{"compound": "B1 NaH", "measured": "refractive index 1.47 (at 589 nm, 298 K)", "method": "PBE+D3(BJ)", "average high-frequency dielectric constant": 3.142, "mean long-wavelength refractive index": 1.772, "birefringence (ne − no)": 0.000}
{"compound": "AlN", "measured": "electronic permittivity 4.6, refractive index 2.2 (wurtzite, 300 K)", "method": "PBE+D3(BJ)", "average high-frequency dielectric constant": 4.550, "mean long-wavelength refractive index": 2.133, "birefringence (ne − no)": 0.051}
{"compound": "ZnCdSeTe", "space_group": "P3m1, #156", "method": "PBEsol+D3(BJ)", "remark": "doubtful", "average high-frequency dielectric constant": 8.501, "mean long-wavelength refractive index": 2.916}
{"compound": "ZnTe", "system": "uniaxial [110] strain of -4.5%", "measured": "unstrained ZnTe (F-43m): electronic permittivity 7.28", "method": "GGA-PBEsol", "remark": "doubtful", "average high-frequency dielectric constant": 9.146}